Compound & Space group & Case & Theory & Remark & Result & expt. \\
\hline
D03 Fe$_3$Ga & - & point defect Sc$_{Fe}$ (next to 8 Fe), 1 in 24 & DFT (PBEsol) & - & ΔE$_{sub}$ -0.01 eV & - \\
V$_3$CrSe$_8$ & R$\bar{3}$m & - & rVV10 & - & elastic stiffness constant C$_{13}$ 13.06 GPa; elastic stiffness constant C$_{33}$ 54.33 GPa; elastic stiffness constant C$_{44}$ 6.83 GPa; largest local magnetic moment (spin contribution) 2.264 μB; Poisson's ratio (Voigt–Reuss–Hill average) 0.267 & - \\
Ba4AsBr5 & Immm & (100) surface, 9.7 Å film & DFT-LDA & - & computed minimum direct band gap 1.364 eV & - \\
Mn$_2$CoGe & F$\bar{4}$3m & - & vdW-DF2 & doubtful & magnetization M 0.75 μB/atom & saturation moment per atom 0.7475 μB (polycrystal, 5 K, SQUID) \\
Mn$_2$ZrWO$_8$ & Cmmm & (010) surface plane, 10.5 Å film & GAM & not the ground state; doubtful: it includes the strain energy of another functional's geometry & E$_{surf}$ 0.16 J m⁻² & - \\
Ti$_3$IrO & I4/mcm & point defect Sb$_{Ir}$, 1 in 8 & HSE06 hybrid DFT & - & density of states within about 0.4 eV of the Fermi energy 0.457 states/eV per atom & - \\
Co$_2$PdAu$_6$ & C2/m & - & DFT (PBEsol) & - & magnetization M 0.43 μB/atom & - \\
PdAu$_7$ & Fm$\bar{3}$m & - & EAM (force field) & - & bulk modulus B 171 GPa & - \\
MgGa & P-6m2 & - & PET-OMAD-S (machine-learned potential) & - & formation energy per atom -0.09 eV atom⁻¹ & MgGa (I41/a): formation enthalpy -21.07 kJ/mol (derived from measured fusion and liquid mixing enthalpies, fusion and mixing calorimetry) \\
Rb$_2$PdF$_3$Br & Amm2 & - & r2SCAN+rVV10 & - & computed energy band gap 1.67 eV & - \\
BaAg$_2$In$_2$ & P4/nmm & (100) surface plane, 4.8 Å film & r2SCAN+SOC & doubtful: it includes the strain energy of another functional's geometry & E$_{surf}$ 0.68 J m⁻² & - \\
Hf$_2$CrIn & P4/mmm & - & rVV10 & - & density of states within about 0.4 eV of the Fermi energy 0.745 states/eV per atom & - \\
Ge$_2$ZrF$_8$ & C2/m & atomically thin sheet, 2 layers & rVV10 & - & ionization potential 7.28 eV & - \\
Ba3SSe2 & C2/c & - & revPBE0 & - & computed largest spacing between adjacent energy levels near the Fermi level 3.729 eV; computed highest occupied to lowest unoccupied eigenvalue gap 3.729 eV & - \\
2H-AgNiO$_2$ & P6$_3$/mmc & neutral point defect F$_{i}$, 32-atom cell & r2SCAN+rVV10 & doubtful: the cells may differ in a second way, such as a distortion that only some of them made, so their differences needn't come from the stated change & density of states within about 0.4 eV of the Fermi energy 0.263 states/eV per atom; spin polarization ratio near the Fermi energy 95.09 %; largest local magnetic moment (spin contribution) 1.384 μB & - \\
PdPtSi$_2$S$_6$ & Cm & - & r2SCAN+rVV10 & - & computed energy band gap 1.38 eV & - \\